Calculated properties

compound, symmetry, system, method, theoretical E_gap [eV], measured
trigonal MoSeS (molybdenum sulfide selenide), P3̄m1, -1.6% biaxial strain parallel to (0001), HSE06@PBE, 1.4, "MoSeS (Janus 1H monolayer, P3m1): optical gap 1.75 eV (monolayer, 77 K, photoluminescence)"
tetragonal perovskite lead titanate, -, -2.4% biaxial strain parallel to (110), PBE, 1.9, -
Ga6PN5, P31m, -, r²SCAN, 1.8, -
Sn₂Ge₂P₂IBr, -, two-dimensional structure, PBEsol, 0.9, -
orthorhombic TaRuIrCo, Pmmm, -, LDA, 0.0, -
cubic MgCd₂, Fd3̄m, lattice fixed to that of MgZn₂, PBE, 0.0, -
rutile zinc fluoride, P4₂/mnm, -, GW (G0W0 from PBE), 6.9, band gap 7.0 eV
tetragonal NbNi₉Ga₂, P4/mmm, "(001) biaxial strain, ε∥ = +2%, ε⊥ = 0", PBE, 0.0, -
orthorhombic SnSi₃C₄, Pmm2, -, PBE+D3(BJ), 0.9, -
cubic Ca₄SiIBr₃, P4̄3m, -, PBE, 0.6, -
rhombohedral Ga₂PSb, R3m, -, HSEsol, 0.0, -
tetragonal Hf₂ZrCN₂, I4/mmm, -0.8% biaxial strain parallel to (001), PBE, 0.0, -
rhombohedral Hg₂STe, R3m, -, LDA, 0.0, -
chalcopyrite copper gallium diselenide, -, P = 2 GPa, HSE06, 1.4, "CuGaSe2 (chalcopyrite, I-42d) at ambient pressure: band gap 1.68 eV"
trigonal ZrSi₃C₂Ge₂, P3m1, P = 6 GPa, rev-vdW-DF2, 0.0, -
hexagonal MnNiAl, P6₃/mmc, under uniaxial strain of -1% in the [11̄00] direction, revPBE, 0.0, -